Computed values

Within PBEsol, monoclinic Ge1 Mg2 N4 Si1 [Pc] is found to have a lattice constant a of 5.084 Å, a lattice constant b of 6.551 Å, a lattice constant c of 5.380 Å, a density of 3.806 g/cm³, a mean distance to the nearest neighbour of 1.859 Å and a β of the conventional cell of 90.04 °.
tetragonal Li-Ag compound LiAg3 [I4/mmm] was studied in PBEsol, where its formation energy equals -0.1 eV/atom.
hexagonal Li-Pd compound LiPd [P-6m2] was studied in PET-OMat-S (machine-learned potential), where its formation energy equals -0.4 eV/atom.
Within r2SCAN, orthorhombic platinum monogermanide is found to have a density of states within about 0.4 eV of the Fermi level of 0.265 states/eV per atom.
Within HSE06@PBE, a sheet of orthorhombic ordered W0.5Mo0.5S2 [Pmma] (1 layer) is found to have an ionization energy of 6.0 eV.
Within PBE, a neutral Si vacancy (next to 4 Si and 4 Zr) in ZrSi2 [Cmcm] (30-atom cell, Si-rich) (remark: doubtful: it includes the strain energy of another functional's geometry) is found to have a formation energy of 1.7 eV.
Within PBEsol+D3(BJ), the neutral point defect Va_{Be} in cubic ordered BeSe0.75S0.25 [P-43m] (64-atom cell) (remark: doubtful: the moment doesn't fit the electron count, so bands are partly filled on this k-mesh) is found to have a calculated widest gap near the Fermi level of 3.325 eV and a calculated gap between filled and empty levels of 0.000 eV.
Within PBE, a (111) slab of Cu3Au-type ZnPt3 (9.1 Å film) is found to have a density of states within about 0.2 eV of the Fermi level of 1.040 states/eV per atom.
Within PBEsol, the (110) surface of AlCu [P4/mmm] (10.0 Å film) is found to have a work function of 4.6 eV.
Within optB88-vdW, a (111) slab of δ-titanium dihydride (23.0 Å film) is found to have a work function of 4.4 eV.
cadmium chromium sulfide thiospinel was studied in PET-OMat-S (machine-learned potential), where its volume equals 20 Å³/atom. As measured, it has a volume of 19.05 Å³/atom (diffraction).
Within AM05, the (11-20) surface of Ru2Ni [P-3m1] (5.3 Å film) is found to have a work function of 4.2 eV.
Within PBE, h-MgO [P63/mmc] (remark: doubtful: it includes the strain energy of another functional's geometry) is found to have a formation energy of -2.7 eV/atom. Experiment gives MgO (periclase, Fm-3m) a formation enthalpy of -143.84 kcal/mol.
Within PBE, a (11-20) slab of hexagonal Sr-La compound SrLa [P-6m2] (3.9 Å film) (remark: doubtful: it includes the strain energy of another functional's geometry) is found to have a surface energy of 0.6 J/m2.
The point defect Al_{Ge} in orthorhombic Co1 Ge1 Mg1 O4 [Imma] (1 in 4) was studied in PBEsol+U, where its calculated widest gap near the Fermi level equals 1.612 eV and its calculated gap between filled and empty levels equals 0.000 eV.
Within PBEsol, the point defect Nb_{Ta} in hexagonal tantalum tungsten sulfide TaWS4 [P-6m2] (1 in 4) is found to have a density of states within about 0.4 eV of the Fermi level of 0.332 states/eV per atom.
hexagonal Ta-In compound Ta6In5 [P6_3/mmc] was studied in PBE, where its volume equals 20 Å³/atom.
The neutral point defect Va_{Y} in tetragonal lanthanum yttrium silicide LaYSi [I4/mmm] (30-atom cell, from the pure elements) was studied in PBEsol, where its formation energy equals 0.4 eV.
Within r2SCAN, a (001) slab of monoclinic Ge1 Ni1 Pd1 Si1 [P2_1] (11.1 Å film) is found to have a mean distance to the nearest neighbour of 2.369 Å, a distance between the film's outermost nuclei of 9.876 Å and a shortest distance between two atoms of 2.314 Å.
Within r2SCAN, a (11-20) slab of rhombohedral ordered In0.4Ga0.6As [R3m] (6.2 Å film) (remark: doubtful: it includes the strain energy of another functional's geometry) is found to have a surface energy of 0.6 J/m2.
Within PBE0@PBE, a neutral Al vacancy (site 1 of 3) in LuAl3O6 [R3] (40-atom cell) is found to have a calculated widest gap near the Fermi level of 5.300 eV, a calculated gap between filled and empty levels of 2.507 eV, a net spin moment of the cell of 3 μB and a largest spin moment on one atom of 0.300 μB.
Within PBEsol, rhombohedral Mg2 Se1 Te3 Zn2 [R3m] is found to have a volume of 29 Å³/atom.
Within LDA, cubic aluminum nitride (AlN) [F-43m] is found to have a calculated widest gap near the Fermi level of 3.235 eV and a calculated gap between filled and empty levels of 3.235 eV. Experiment gives it a band gap of 5.34 eV (zincblende).
hexagonal close-packed zinc was studied in MS2, where its density of states within about 0.2 eV of the Fermi level equals 0.186 states/eV per atom and its mean Fermi velocity equals 14.89 10⁵ m/s.
Within PBE+D3(BJ), a sheet of trigonal S4 Se3 Te1 Ti4 [P3m1] (3 layers) is found to have a cleavage energy of 0.6 J/m2.
Within PBE+D3(BJ), monoclinic Au1 Cu1 F2 O4 [C2] is found to have a hole mass (harmonic mean over directions) of 2.236 m_e, a shear modulus (Hill average) of 13.67 GPa, a Young's modulus (Hill average) of 35.93 GPa and a Poisson's ratio (Hill average) of 0.314.
Within SevenNet-l3i5 (machine-learned potential), a (0001) slab of trigonal stannic oxide (SnO2) [P3_121] (10.4 Å film) is found to have a surface energy of 0.5 J/m2.
1T'-molybdenum ditelluride was studied in rVV10, where its density of states within about 0.4 eV of the Fermi level equals 0.392 states/eV per atom.
Within PBEsol, the (11-20) surface of hexagonal WO3 [P6/mmm] (8.6 Å film) (remark: doubtful: the cells may differ in a second way, such as a distortion that only some of them made, so their differences needn't come from the stated change) is found to have an ionization energy of 6.9 eV.
Within PBE0@PBE, a (010) slab of orthorhombic ordered Sn0.5Ge0.5N [Ima2] (3.9 Å film) is found to have a calculated smallest direct gap of 2.882 eV.
Sb substituting for Mo in TaMoO4 [P-6m2] (1 in 4) was studied in rev-vdW-DF2, where its lattice constant a equals 2.960 Å, its lattice constant c equals 9.726 Å, its mean distance from the doped site to its 6 nearest neighbours equals 2.233 Å and its change in volume per atom equals 3.017 %.
Within rev-vdW-DF2, a sheet of trigonal Se1 Te1 Zr1 [P3m1] (1 layer) is found to have a density of states within about 0.2 eV of the Fermi level of 0.267 states/eV per atom.